Simulation summary

With HSE06+D3(BJ), we obtain for C12H16Cl4N2O6Pt (space group P-1, no. 2) (at a pressure of 8 GPa) (remark: doubtful: the cell isn't fully relaxed) a volume of 8.6 Å³/atom. As measured, C12H16Cl4N2O6Pt (P-1) at ambient pressure has a volume of 11.36 Å³/atom (173 K, diffraction).
With r²SCAN, we obtain for Al6GaP4As3 (space group R3m) (-0.8% biaxial strain in the (0001) plane) a calculated band gap of 1.33 eV.
Calculations on ordered Ta0.2Nb0.8 (space group C2/m, no. 12) with r²SCAN yield a volume of 18.0 Å³/atom.
With GGA-PBEsol, we obtain for ordered Si0.5Ge0.5 (space group I-4, no. 82) (lattice parameters set to SiSn values) a bulk modulus of 24 GPa.